Computed values

We ran WC on trigonal ordered Cd0.5Zn0.5O [P3m1] and found that its energy difference relative to the monoclinic Cm structure (form 1) is 18.94 meV per atom.

We ran DFT (PBE) on InAlN2 [P-6m2] (at 8 GPa) and found that its volume is 12.4 A^3/atom.

We ran DFT (PBE) on trigonal ordered W0.375Mo0.625N [P3m1] (+3% biaxial strain in the (0001) plane) and found that its strain energy is 29.83 meV per atom and its mean in-plane stress σ∥ (positive = tensile) is 15.29 GPa.

We ran DFT (r2SCAN) on orthorhombic In2Al2P3As [Amm2] (remark: doubtful: it includes the strain energy of another functional's geometry) and found that its formation energy per atom is -0.54 eV/atom.

When a two-dimensional structure of PbSnS2 (+0.75% biaxial strain in its plane) is calculated with DFT (PBE) (remark: doubtful), the electron affinity χ is 3.32 eV.

When a two-dimensional structure of CaSnO2 (+0.8% biaxial strain in its plane) is calculated with HSE06@PBE, the IP is 4.48 eV.

When BiSbSe2Te [R3m] is calculated with DFT-LDA (remark: without LO-TO splitting), the ω_max(Γ) is 181 cm^-1. In experiments on it, the highest zone-centre phonon is 186.6 cm⁻¹ (5 K, polarised Raman scattering).

When tetragonal Pb3Ti2SnO9 [P4/mmm] is calculated with PBE0, the theoretical minimum direct energy gap is 3.650 eV.

We ran DFT-LDA on orthorhombic TiTaCoAl3 [Amm2] and found that its theoretical band gap is 0.00 eV.

We ran MACE-MPA-0 (machine-learned potential) on monoclinic AlGa7PAs7 [Cm] and found that its volume is 23.3 A^3/atom.

When Nb4WSi5 [R-3m] is calculated with PET-MAD-S 1.6 (machine-learned potential), the bulk modulus B is 149 GPa.

When tetragonal MoRe3 [I4/mmm] is calculated with MACE-MPA-0 (machine-learned potential), the ΔE (vs. Pmm2 phase) is 19.96 meV per atom.